Simulation summary

Q: What does GGA-PBEsol give for As₅Ce (space group P2₁/m) (under 4.5 GPa pressure)?
A: The unit cell dimension a is 4.622 angstrom, the lattice parameter b is 9.943 angstrom, the c is 5.694 angstrom, the theoretical density is 7.050 g cm⁻³, the average distance from each atom to its closest neighbor is 2.526 angstrom and the shortest Ce–neighbor distance in the first coordination shell is 2.842 angstrom.

Q: What does r2SCAN+D3(BJ) give for C₇H₃IN₄ (space group P2₁) (under 1.5 GPa pressure)?
A: The unit cell dimension a is 4.163 angstrom, the lattice parameter b is 6.710 angstrom, the c is 13.00 angstrom, the theoretical density is 2.500 g cm⁻³ and the average distance from each atom to its closest neighbor is 1.261 angstrom.
Measurements on C7H3IN4 (P21) find a = 4.325, b = 6.907, c = 13.398 Å (100 K, X-ray diffraction, on the paper's own axes).

Q: What does r²SCAN give for ordered In₀.₆Al₀.₄As₀.₄Sb₀.₆ (space group R3m)?
A: The unit cell dimension a is 4.384 angstrom, the c is 54.21 angstrom, the theoretical density is 5.043 g cm⁻³, the average distance from each atom to its closest neighbor is 2.662 angstrom, the shortest Sb–neighbor distance in the first coordination shell is 2.662 angstrom and the first-shell Sb bond distance (max.) is 2.807 angstrom.

Task: estimate the GGA-PBEsol result for Hg3SeTe2 (space group C2).
Answer: unit cell dimension a 7.608 angstrom, lattice parameter b 4.491 angstrom, c 9.981 angstrom, theoretical density 9.114 g cm⁻³, average distance from each atom to its closest neighbor 2.651 angstrom and β angle of the conventional unit cell 90.50 deg

Q: What does r²SCAN give for ordered LaP₀.₂₅Sb₀.₂₅As₀.₅ (space group Cmmm) ((001) in-plane biaxial strain of -1.5%)?
A: The unit cell dimension a is 8.725 angstrom, the lattice parameter b is 12.32 angstrom, the c is 4.463 angstrom, the theoretical density is 5.942 g cm⁻³, the average distance from each atom to its closest neighbor is 3.050 angstrom and the shortest Sb–neighbor distance in the first coordination shell is 3.167 angstrom.

Q: What does HSE06+D3 give for ordered Al₀.₅In₀.₂₅Ga₀.₂₅Se₀.₅S₀.₅ (space group Cm) (Cm-ordered, unlike-pair fraction 0%)?
A: The unit cell dimension a is 10.29 angstrom, the lattice parameter b is 3.749 angstrom, the c is 11.21 angstrom, the theoretical density is 3.694 g cm⁻³ and the average distance from each atom to its closest neighbor is 2.362 angstrom.

Q: What does r²SCAN give for HfTiV2Si4 (space group Pmmm)?
A: The unit cell dimension a is 3.514 angstrom, the lattice parameter b is 4.304 angstrom, the c is 7.562 angstrom, the theoretical density is 6.397 g cm⁻³ and the average distance from each atom to its closest neighbor is 2.558 angstrom.

Q: What does r²SCAN give for La₂Sb (space group I4/mmm) ((001) in-plane biaxial strain of +1.2%)?
A: The unit cell dimension a is 4.710 angstrom, the c is 18.16 angstrom, the theoretical density is 6.585 g cm⁻³, the average distance from each atom to its closest neighbor is 3.332 angstrom, the shortest Sb–neighbor distance in the first coordination shell is 3.332 angstrom and the first-shell Sb bond distance (max.) is 3.442 angstrom.
When unstrained La2Sb (I4/mmm) is measured, a = 4.626, c = 18.06 Å (powder, 298 K, X-ray diffraction) and the density is 6.87 g/cm³ (298 K, X-ray density).

Task: estimate the HSE result for ordered W₀.₇₅Mo₀.₂₅O₃ (space group I4mm) ((110) in-plane biaxial strain of -2%).
Answer: unit cell dimension a 7.455 angstrom, c 7.828 angstrom, theoretical density 6.413 g cm⁻³, average distance from each atom to its closest neighbor 1.804 angstrom, shortest O–neighbor distance in the first coordination shell 1.704 angstrom and first-shell O bond distance (max.) 1.890 angstrom

Q: What does GGA-PBEsol give for NiSi₄Ti₂Zr (space group Pm) ((001) in-plane biaxial strain of -3.6%)?
A: The unit cell dimension a is 4.757 angstrom, the lattice parameter b is 3.579 angstrom, the c is 7.226 angstrom, the theoretical density is 4.936 g cm⁻³, the average distance from each atom to its closest neighbor is 2.374 angstrom and the shortest Si–neighbor distance in the first coordination shell is 2.191 angstrom.

Q: What does r²SCAN give for Ag₃HfPt₂Sc₂ (space group Amm2) (under 10 GPa pressure)?
A: The unit cell dimension a is 3.160 angstrom, the lattice parameter b is 12.40 angstrom, the c is 7.165 angstrom, the theoretical density is 11.62 g cm⁻³, the average distance from each atom to its closest neighbor is 2.714 angstrom and the shortest Hf–neighbor distance in the first coordination shell is 2.677 angstrom.

Task: estimate the r²SCAN result for Mo2Ru3 (space group P3m1) (at 12 GPa).
Answer: unit cell dimension a 2.711 angstrom, c 21.83 angstrom, theoretical density 11.84 g cm⁻³, average distance from each atom to its closest neighbor 2.654 angstrom, shortest Ru–neighbor distance in the first coordination shell 2.622 angstrom and first-shell Ru bond distance (max.) 2.711 angstrom

Q: What does r²SCAN give for Ge₂N₃P (space group P2₁)?
A: The unit cell dimension a is 4.577 angstrom, the lattice parameter b is 5.903 angstrom, the c is 5.426 angstrom, the theoretical density is 4.944 g cm⁻³, the average distance from each atom to its closest neighbor is 1.667 angstrom and the β angle of the conventional unit cell is 90.48 deg.

Task: estimate the r²SCAN result for AlCuTi₂ (space group Pmmm) ((001) in-plane biaxial strain of +1.5%).
Answer: unit cell dimension a 2.913 angstrom, lattice parameter b 4.002 angstrom, c 10.49 angstrom, theoretical density 5.056 g cm⁻³, average distance from each atom to its closest neighbor 2.562 angstrom and shortest Al–neighbor distance in the first coordination shell 2.582 angstrom

Q: What does GGA-PBEsol give for CeIn₂Pd (space group Cmcm)?
A: The unit cell dimension a is 4.634 angstrom, the lattice parameter b is 10.49 angstrom, the c is 7.238 angstrom, the theoretical density is 8.989 g cm⁻³ and the average distance from each atom to its closest neighbor is 2.820 angstrom.
Measurements on CeIn2Pd (Cmcm) find a = 4.621, b = 10.694, c = 7.455 Å (single crystal, 293 K, single-crystal X-ray diffraction, on the paper's own axes).

Q: What does HSE give for Br₃I₃Rb₂Zr (space group R3̄m) (under 2 GPa pressure)?
A: The unit cell dimension a is 7.730 angstrom, the c is 37.44 angstrom, the theoretical density is 4.538 g cm⁻³, the average distance from each atom to its closest neighbor is 2.934 angstrom, the shortest Rb–neighbor distance in the first coordination shell is 3.659 angstrom and the first-shell Rb bond distance (max.) is 4.680 angstrom.

Q: What does rVV10 give for NbTi2Te6 (space group C2/m)?
A: The unit cell dimension a is 17.69 angstrom, the lattice parameter b is 3.773 angstrom, the c is 8.221 angstrom, the theoretical density is 6.142 g cm⁻³, the average distance from each atom to its closest neighbor is 2.804 angstrom and the β angle of the conventional unit cell is 109.8 deg.

Task: estimate the HSE result for Au₃CuO₈Rb₄ (space group Cm) (under 0.5 GPa pressure).
Answer: unit cell dimension a 9.435 angstrom, lattice parameter b 11.73 angstrom, c 6.549 angstrom, theoretical density 5.523 g cm⁻³, average distance from each atom to its closest neighbor 2.141 angstrom and shortest Rb–neighbor distance in the first coordination shell 2.783 angstrom

Task: estimate the r²SCAN result for AgPd₈ (space group I4/mmm) ((001) in-plane biaxial strain of +3.6%).
Answer: unit cell dimension a 8.637 angstrom, c 3.720 angstrom, theoretical density 11.48 g cm⁻³, average distance from each atom to its closest neighbor 2.749 angstrom, shortest Pd–neighbor distance in the first coordination shell 2.737 angstrom and first-shell Pd bond distance (max.) 2.899 angstrom

Q: What does GGA-PBEsol give for Cr₅Ta₄Ti (space group P4/mmm)?
A: The unit cell dimension a is 3.053 angstrom, the c is 15.23 angstrom, the theoretical density is 12.07 g cm⁻³ and the average distance from each atom to its closest neighbor is 2.639 angstrom.

Task: estimate the r²SCAN result for S₂SbSc₄ (space group Cmcm) ((001) in-plane biaxial strain of -4.5%).
Answer: unit cell dimension a 3.640 angstrom, lattice parameter b 11.59 angstrom, c 12.93 angstrom, theoretical density 4.454 g cm⁻³, average distance from each atom to its closest neighbor 2.558 angstrom and shortest Sb–neighbor distance in the first coordination shell 2.846 angstrom

Task: estimate the GGA-PBEsol result for TbHO2 (space group P21/m).
Answer: unit cell dimension a 4.287 angstrom, lattice parameter b 3.634 angstrom, c 5.973 angstrom, theoretical density 7.230 g cm⁻³, average distance from each atom to its closest neighbor 1.623 angstrom and β angle of the conventional unit cell 108.6 deg
In the lab, TbHO2 (P21/m) shows a = 6.04, b = 3.69, c = 4.33 Å (X-ray diffraction, on the paper's own axes) and a density of 6980 kg/m³ (monoclinic).

Task: estimate the r2SCAN+D3(BJ) result for OS₈ (space group Pca2₁) (under 6 GPa pressure).
Answer: unit cell dimension a 12.12 angstrom, lattice parameter b 7.569 angstrom, c 7.188 angstrom, theoretical density 2.744 g cm⁻³, average distance from each atom to its closest neighbor 1.884 angstrom and shortest S–neighbor distance in the first coordination shell 1.484 angstrom
As measured, OS8 (Pca21) has a = 13.197, b = 7.973, c = 8.096 Å (diffraction, on the paper's own axes). As measured, OS8 (Pca21) at ambient pressure has a density of 2.13 g/cm³.

Task: estimate the r²SCAN result for GaMg (space group C2/m).
Answer: unit cell dimension a 10.42 angstrom, lattice parameter b 3.157 angstrom, c 4.822 angstrom, theoretical density 4.132 g cm⁻³, average distance from each atom to its closest neighbor 2.845 angstrom and β angle of the conventional unit cell 107.7 deg